Simulation summary

Crystal & Space group & Case & Method & Remark & Result & measured \\
\hline
alpha-tungsten & - & [110] axis strained uniaxially by +2.25% & PBEsol & - & ρ(300 K) 5 μΩ cm & unstrained W (Im-3m): resistivity = 5.5 μΩ cm (293 K) \\
Rh$_4$YMg & F-43m & - & PBEsol+DMFT & - & maximum dynamically screened moment of a d shell in the paramagnetic state 0.082 Bohr magnetons; max. d-shell μ$_{inst}$ 1.223 Bohr magnetons; m*/m$_{band}$ 1.184 & - \\
V$_4$WMn & F-43m & - & MACE-MPA-0 (machine-learned potential) & - & formation energy from the elements 0.1 eV per atom & - \\
Ga3AlN2P2 & Cmm2 & - & PBEsol & doubtful: differences from other cells or methods may come from unequal k-meshes, smearings or other settings; without LO-TO splitting & top zone-centre optical mode 548 1/cm & - \\
Mo$_5$Ta & P4/mmm & - & HSE06 & - & density of states within about 0.2 eV of the Fermi energy 0.422 states/eV per atom & - \\
Au$_2$Ba & P6/mmm & - & r2SCAN & - & atomic volume 28 Å³ per atom & volume = 27.44 Å³/atom (diffraction) \\
Si4Se5SO2 & C2 & - & PBEsol & - & frequency of the highest optical mode at Γ in the computed cell 970.1 1/cm; excess enthalpy over a mechanical mixture of C2 Si$_2$S$_3$O and C2 Si$_2$Se$_3$O 2.039 meV per atom & - \\
Ni$_2$BaSi$_2$N & I4/mmm & - & vdW-DF3-opt2 & - & density of states within about 0.2 eV of the Fermi energy 0.441 states/eV per atom; G$_{VRH}$ 52.60 GPa; E$_{Hill}$ 138.1 GPa; elastic tensor component C$_{11}$ 168.6 GPa; elastic tensor component C$_{12}$ 85.37 GPa; elastic tensor component C$_{13}$ 94.78 GPa & - \\
ordered LaBr$_2$I$_{0.5}$Cl$_{0.5}$ & Amm2 & +3.6% [010]/[100] shear strain & PBEsol & - & lowest optical-branch frequency at the BZ center (negative for an imaginary mode) 49.38 1/cm; orientationally averaged electronic relative permittivity ε$_r$,∞ 4.420; isotropically averaged refractive index n(λ → ∞) 2.102 & - \\
Rh$_2$Re & Immm & - & r2SCAN & - & formation energy from the elements -0.1 eV per atom & - \\
NiScF$_6$ & R-3 & at 6 GPa & optB86b-vdW & - & net spin moment 0.1 Bohr magnetons per atom & - \\
Hf$_2$Ge & I4/mcm & - & LDA & - & calculated VBM–CBM gap 0.0 eV & band gap = 0 eV (metallic, no gap) \\
Zr$_2$HfS$_4$Se$_2$ & P-3m1 & - & rVV10 & - & bulk modulus 38 GPa & - \\
Zr$_2$CN & I4$_1$/amd & - & PBEsol & - & ρ(300 K) 13 μΩ cm & - \\
PtMo$_2$Ti & Ama2 & - & OFR2 & - & density of states within about 0.2 eV of the Fermi energy 0.973 states/eV per atom & - \\
AuLuO$_2$ & P6$_3$/mmc & - & HSE06 & doubtful: two programs disagree under PBEsol & nearest-neighbor distance averaged over all atoms 2.077 Å; unit-cell edge length c 12.10 Å & - \\
Sn$_2$Au$_2$Ba & I4/mmm & +4.5% [110]/[001] shear strain & SCAN & - & density of states within about 0.2 eV of the Fermi energy 0.429 states/eV per atom & - \\
RuNa$_2$ClBr$_5$ & I4mm & - & r2SCAN & - & lowest optical-branch frequency at the BZ center (negative for an imaginary mode) -38.88 1/cm & - \\
SnPbScI7 & Cm & - & r2SCAN & - & mean Sc-site bond distance (CN = 4) 2.900 Å & - \\
PtSn$_3$O$_8$ & Immm & - & PBEsol & - & bulk modulus 207 GPa & - \\
Rh$_3$Cu & I4/mmm & - & r2SCAN & - & atomic volume 13 Å³ per atom & - \\
InAlGa2As4 & Cm & - & HSE06 & - & excess enthalpy over a mechanical mixture of Cm InAl$_3$As$_4$ and Cm InGa$_3$As$_4$ 1.493 meV per atom & - \\
graphite (carbon) & P6$_3$/mmc & - & GFN1-xTB (tight binding) & - & atomic volume 9 Å³ per atom & volume = 8.82 Å³/atom (diffraction) \\
Ni$_5$Ta & P-62m & ε = -4.5% along [0001], all other strain components zero & MACE-MPA-0 (machine-learned potential) & without LO-TO splitting & top zone-centre optical mode 318 1/cm & - \\